Computed values

Compound & Space group & Case & Method & Remark & Result & measured \\
\hline
SnHfS₄ & P3̄m1, no. 164 & hafnium-site antimony (Sb_Hf), 11.1% Sb & LDA & doubtful & cell spin magnetic moment 0.486 μ_B; maximum atom-resolved spin moment 0.059 μ_B & - \\
GST225 & Cm, no. 8 & (0 1 0) surface, 12.0 Å film & optB88-vdW & doubtful: it includes the strain energy of another functional's geometry & surface formation energy 0.28 J/m² & - \\
Ti₂ZrC & P6₃/mmc, no. 194 & (112̄0) surface, 7.6 Å film & PBEsol & - & surface formation energy 2.50 J/m² & - \\
MgZn3O4 & P-43m & - & HSE06@PBE & - & calculated largest E_g near the Fermi energy 2.985 eV; calculated HOMO-LUMO gap 2.985 eV & MgZn3O4 (alloy, P63mc): band gap = 3.83 eV (film, optical absorption) \\
ordered Ta₁.₅Nb₀.₅O₅ & Cm, no. 8 & - & PBE & doubtful: it includes the strain energy of another functional's geometry & ΔE_mix vs. Cmmm Ta₂O₅ and Cmmm Nb₂O₅ -0.519 meV/atom & - \\
NaCl-type silver monochloride & - & (0 0 1) surface, 8.2 Å film & WC & - & ionization potential 5.39 eV & AgCl (Fm-3m): ionisation energy = 6 eV (photoemission threshold) \\
GaInSTe & - & two-dimensional structure & HSE06 & doubtful & ionization potential 5.68 eV & - \\
ordered InSe₀.₂₅S₀.₇₅ & R3m, no. 160 & - & PBE+D3(BJ) & - & ρ 4.879 g cm⁻³; nearest-neighbor distance averaged over all atoms 2.567 Å; lattice constant a 3.926 Å; unit cell dimension c 48.53 Å; average nearest-neighbor distance around Se (CN = 3) 2.633 Å; average nearest-neighbor distance around S (CN = 3) 2.544 Å & - \\